[RPA@r2SCAN] AuAgCuZn [F-43m, No. 216]: formation energy = -0.1 eV per atom
[LAK] Ti2MoSi [P42/mmc, No. 131] (remark: doubtful: it includes the strain energy of another functional's geometry): formation energy = -0.4 eV per atom
[OFR2] Y4GaAs5 [Imm2]: formation energy = -0.9 eV per atom
[r2SCAN] Ta2HfSiC4 [P3m1, No. 156]: formation energy = -0.2 eV per atom
[LDA] NbAu [P4/mmm, No. 123]: formation energy = -0.2 eV per atom
[SevenNet-0 (machine-learned potential)] ordered Zr0.5Ti0.5Ni3 [Cmmm, No. 65]: formation energy = -0.4 eV per atom
[r2SCAN] AlGeSi6 [R3, No. 146]: formation energy = 0.2 eV per atom
[LDA] In4Te3 [R-3m]: formation energy = -0.3 eV per atom; vs observed: In4Te3 (Pnnm): formation enthalpy -235.5 kJ/mol (powder, 298.15 K, bomb calorimetry of the reaction with Te to InTe)